Hg₅MgS₆ in No. 21 | DFT-r2SCAN | cell volume per atom 26 Å³/atom
Si7C in Pm | Tersoff (force field) | cell volume per atom 17 Å³/atom
As₂GeTe₄ in No. 160, ordered R3m structure with 30% unlike-atom pairs | r²SCAN+rVV10 | cell volume per atom 28 Å³/atom
AgBaCoH₆ in No. 216 | DFT-r2SCAN | cell volume per atom 11 Å³/atom
Hf₄MoTi in No. 38, at 2 GPa | PET-MAD-S 1.6 (machine-learned potential) | cell volume per atom 20 Å³/atom
TaW7 in I4/mmm | PET-MAD-S 1.6 (machine-learned potential) | cell volume per atom 16 Å³/atom
B2 MnPd, -2.4% (001) biaxial strain | DFT-r2SCAN (remark: not the ground state) | cell volume per atom 15 Å³/atom [measured: unstrained MnPd (Pm-3m): volume 15.63 Å³/atom (diffraction)]
xenon (Xe) in No. 194 | PBEsol+D3(BJ) | cell volume per atom 53 Å³/atom